## TlTaS3 (Pnma, No. 62)
r2SCAN0 results
V/N: 23.8 Å3/atom
measured: volume 22.97 Å³/atom (diffraction)

## La2ZrS5 (Pnma, No. 62)
rev-vdW-DF2 results
lattice parameter a: 11.413 Å
unit-cell parameter b: 8.233 Å
c-axis length: 7.374 Å
measured: a = 11.478, b = 8.201, c = 7.38 Å (100 K, diffraction, on the paper's own axes)

## L12 TmIn3
r2SCAN meta-GGA results
lattice parameter a: 4.575 Å
measured: a = 4.549 Å (diffraction)

## gray As (R-3m, No. 166)
optB88-vdW results
stiffness matrix element C33: 27.8 GPa
stiffness matrix element C44: 30.3 GPa
stiffness matrix element C66: 39.0 GPa
measured: C33 59.11 GPa (295 K, quoted from Pace et al.), C44 22.5 GPa (trigonal, single crystal, 298 K), C66 50 GPa (single crystal, ultrasonic pulse echo)

## body-centered cubic K
HSE06 hybrid DFT results
lattice parameter a: 5.324 Å
measured: a = 5.33 Å (bcc)

## layered LiCoO2
rev-vdW-DF2 results
heat of formation: -1.65 eV/atom
measured: formation enthalpy -678.1 kJ/mol (powder, 298 K, high-temperature oxide melt drop solution calorimetry)

## stibnite Sb2S3 (Pnma)
rVV10, Reuss's bound, as under hydrostatic pressure results
B0: 29 GPa
measured: bulk modulus 27.2 GPa (300 K, synchrotron powder XRD)

## CsTbCdSe3 (Cmcm, No. 63)
r2SCAN+D4 results
remark: 4f levels left out
calculated electronic band gap: 2.67 eV
measured: band gap 2.6 eV (single crystal, (001) face)

## CuSiO3·H2O (R-3)
BLYP results
stiffness matrix element C33: 150 GPa
stiffness matrix element C44: 38.2 GPa
stiffness matrix element C66: 36.7 GPa

## K2Au2SnS4 (P-1)
SCAN results
heat of formation: -0.81 eV/atom

## BiVO2(SeO3)2 (P2_1/c, No. 14)
BLYP results
remark: it relaxed far from the starting structure
heat of formation: -1.34 eV/atom

## KCu3S2 (C2/m)
rVV10 results
lattice parameter a: 14.707 Å
unit-cell parameter b: 3.928 Å
c-axis length: 8.296 Å
angle between the a and c axes: 113.73 degrees
measured: a = 14.773, b = 3.946, c = 8.182 Å (single crystal, X-ray diffraction, on the paper's own axes)